formula & space group & system & functional & remark & result & experiment \\
\hline
CGeSi & P3m1 & - & PBEsol & - & density 4.448 g/cc; average nearest-neighbour interatomic distance 1.987 Å; lattice parameter along the a axis 3.134 Å; c 19.79 Å; mean distance between the carbon site and the 4 closest atoms 1.894 Å & - \\
trigonal elemental selenium & P3$_{1}$21 & - & rev-vdW-DF2 & - & average volume per atom 26 Å³ per atom & volume = 27.10 Å³/atom (diffraction) \\
AlBNAs & Pmm2 & lattice parameters set to AlBNP values & PBE+D3(BJ) & - & DOS near E$_{F}$ (about ±0.2 eV) 0.166 states/eV per atom; mean magnitude of the group velocity on the Fermi surface 8.695 10⁵ m/s & - \\
NbH & I4/mmm & +1.5% biaxial strain in the (001) plane, other dimensions held & LDA & - & DOS near E$_{F}$ (about ±0.2 eV) 0.521 states/eV per atom; mean magnitude of the group velocity on the Fermi surface 4.836 10⁵ m/s & - \\
GaAlP2 & R3m & +3% biaxial strain in the (11-20) plane & GFN1-xTB (tight binding) & - & average volume per atom 23 Å³ per atom & - \\
molybdenum diphosphide & P6$_{3}$/mmc & - & PBE & without LO-TO splitting & highest-frequency Γ mode without LO–TO splitting 563 1/cm & - \\
TaN & P-62m & - & TPSS & - & DOS near E$_{F}$ (about ±0.2 eV) 0.093 states/eV per atom & - \\
PbSi$_{3}$C$_{2}$Ge$_{2}$ & P3m1 & - & PET-OMat-S (machine-learned potential) & - & stiffness matrix element C44 48.89 GPa; polycrystalline Poisson's ratio ν (Hill average) 0.254; isotropic aggregate V$_{P}$ 5.424 km/s; transverse elastic wave velocity in the polycrystal 3.115 km/s; θ$_{D}$ from elastic constants 392.5 K & - \\
Al$_{3}$P$_{2}$Sb & Imm2 & - & PBEsol & doubtful: it includes the strain energy of another functional's geometry & formation energy from the elements -0.4 eV/atom & - \\
orthorhombic iron monoselenide & Cmme & - & rVV10 & - & DOS near E$_{F}$ (about ±0.4 eV) 0.660 states/eV per atom; maximum spin magnetic moment on a single atom 1.848 Bohr magnetons & - \\
rhombohedral silver tantalate & R3c & - & vdW-DF-C09 & - & formation energy from the elements -2.2 eV/atom & - \\
B1 lead monotelluride & - & - & RPBE & - & average volume per atom 37 Å³ per atom & volume = 33.90 Å³/atom (diffraction) \\
PbMgSeTe & P3m1 & at 3 GPa & WC & - & average volume per atom 31 Å³ per atom & - \\
tetragonal CrTeO6 & No. 127 & - & r2SCAN+rVV10 & - & computed VBM–CBM gap 0.0 eV & - \\
Ba$_{2}$SbVO$_{6}$ & P4/mmm & FM & LAK & - & spin polarization ratio near the Fermi energy 80.72 %; maximum spin magnetic moment on a single atom 1.546 Bohr magnetons & - \\
TlSe-type In$_{0.5}$Ga$_{0.5}$Se & - & -4.5% equibiaxial strain in (100), other strain components zero & LDA & - & elastic strain energy 34.51 meV atom⁻¹; average of the two in-plane principal stresses (tension taken as positive) -5.807 GPa & - \\